Crystal, Symmetry, System, Theory, Calculated band gap [eV], experimental value
Pb2HfZrO6, P4/mmm, at 9 GPa, DFT-r2SCAN, 2.9, -
ZrTiV4Si12, P2, -, vdW-DF-cx, 0.0, -
barium copper oxide BaCu3O4, Cmmm, (001) in-plane biaxial strain of +3%, DFT (LDA), 0.0, -
strontium titanium oxide SrTiO3, Amm2, "(010)-plane biaxial strain: +2%, cell clamped out of plane", GW (G₀W₀@PBEsol), 3.8, "unstrained SrTiO3 (Pm-3m): band gap 3.2 eV (powder, photoelectrochemical photocurrent spectrum)"